(10-10)-oriented rhombohedral FeLi3F6 surface (R-3, rhombohedral); r²SCAN; surface energy: 0.46 J/m^2
tetragonal IrIn2O6 (P4_2/mnm, tetragonal); HSE06; maximum phonon frequency ω_max at Γ (HSE06, no NAC): 803 cm^-1; HSE06 integrated intensity of the strongest infrared band: 2870 km/mol per formula unit; volume-normalized sum of all IR mode intensities calculated with HSE06: 94.55 km/mol per Å³; fraction of the total IR intensity in the strongest line (HSE06): 28 %; HSE06 frequency of the most intense IR mode: 597 cm^-1
6H-SiC (P63mc), (21-30) surface; r²SCAN; surface energy: 3.30 J/m^2 [measured: SiC (phase not stated): mean surface energy = 2.8 J/m² (ceramic)]
Ge2SeS (Pmc21); Boltzmann equation in r²SCAN+rVV10; coherence fraction κC/(κP + κC) at 300 K from r2SCAN BTE calculations: 2.94 %; κL anisotropy (max/min) at 300 K from the r²SCAN phonon BTE: 6.00; worst-direction phonon thermal conductivity kph at 300 K (Boltzmann transport, r2SCAN): 1.59 W/(m·K); r2SCAN BTE mode-averaged phonon linewidth normalized by frequency at 300 K: 1.22 %; orientation-averaged phonon thermal conductivity at 300 K from r²SCAN Boltzmann transport calculations: 4.83 W/(m·K)
trigonal ordered Mg0.2Zn0.8O (P3m1, trigonal); AMSET (on r²SCAN's bands); electron mobility (μe) in the PD: 181.3 cm² V⁻¹ s⁻¹; hole mobility in the photodiode: 12.4 cm² V⁻¹ s⁻¹
monoclinic Sb4P6Se18 (P2_1/c, monoclinic); r²SCAN+rVV10; magnetization M: 0.00 Bohr magnetons per atom
tetragonal ZnLi2SiSe4 (I-42m, tetragonal); r²SCAN+rVV10; modulus of rigidity (G): 19 GPa; E-modulus: 50 GPa
Na8Cd (I4/mmm), (001) surface; r²SCAN+rVV10; surface energy: 0.30 J/m^2
monoclinic Ta2Sr5O10 (P2_1, monoclinic); r²SCANh; optical permittivity ε_opt: 3.45; minimum optical phonon frequency at q = 0: 29 cm^-1; highest Γ-point phonon frequency including LO–TO splitting: 815 cm^-1
monoclinic CoS2C2N2 (C2/m, monoclinic); HSE06; calculated energy band gap: 3.08 eV [measured: band gap = 3.2 eV (powder, diffuse reflectance)]
orthorhombic TiZr2N3 (Immm, orthorhombic); isotropic Eliashberg theory in PBEsol; Tc (isotropic Migdal–Eliashberg): 11.2 K
tetragonal HgO (I4/mmm, tetragonal); r²SCAN; calculated energy band gap: 0.00 eV [measured: HgO (Pnma): band gap = 2.21 eV (300 K)]